{"compound": "Pb3ZnSn2Te6", "space_group": "Amm2, no. 38", "method": "HISS", "volume [Å³ per atom]": 32.4}
{"compound": "tetragonal hafnium oxide", "system": "P = 2.5 GPa", "method": "PBEsol", "calculated band gap [eV]": 4.56, "expt.": "HfO2 (amorphous) at ambient pressure: band gap = 5.7 eV (electron energy loss spectroscopy)"}
{"compound": "Mg2TeH2", "space_group": "I4/mmm, no. 139", "method": "r²SCAN-L", "volume [Å³ per atom]": 14.5}
{"compound": "Mg3NSb", "space_group": "Pm-3m, no. 221", "system": "P = 10 GPa", "method": "DD-r²SCANH", "calculated smallest direct gap [eV]": 1.609, "expt.": "Mg3NSb (Pm-3m): smallest direct gap = 1.3 eV (film, 295 K, optical absorption onset)"}
{"compound": "BaCu2P4", "space_group": "Fddd, no. 70", "system": "keeping the BaAu2P4 lattice", "method": "HSE06", "lowest optical phonon at the zone centre (negative if imaginary) [cm⁻¹]": -27.53}
{"compound": "AgAlO2 (silver aluminate)", "space_group": "P3m1, no. 156", "method": "MACE-MPA-0+D3(BJ) (machine-learned potential)", "lowest optical phonon at the zone centre (negative if imaginary) [cm⁻¹]": -40.21}
{"compound": "Cs2AuH5", "space_group": "I4mm, no. 107", "method": "HSE06", "calculated smallest direct gap [eV]": 2.280}
{"compound": "scheelite calcium tungstate", "method": "HSE06", "calculated band gap [eV]": 5.28}
{"compound": "delta-Al3Ni2", "space_group": "P-3m1", "system": "-3% uniaxial strain along [11-20]", "method": "MEAM (force field)", "energy relative to the unstrained cell [meV/atom]": 6.549, "uniaxial stress, positive in tension [GPa]": -4.997}
{"compound": "RhPt2Al4", "space_group": "R-3m, no. 166", "method": "r²SCAN+SOC", "volume [Å³ per atom]": 15.0}
{"compound": "ZnMoN2", "space_group": "P63/mmc", "method": "PBEsol", "shear modulus (Hill average) [GPa]": 114.4, "Young's modulus (Hill average) [GPa]": 301.5, "elastic constant C11 [GPa]": 530.6, "elastic constant C12 [GPa]": 201.3, "elastic constant C13 [GPa]": 137.4}
{"compound": "Nb4V2C3", "space_group": "P31m, no. 157", "method": "r²SCAN", "formation energy [eV per atom]": -0.56}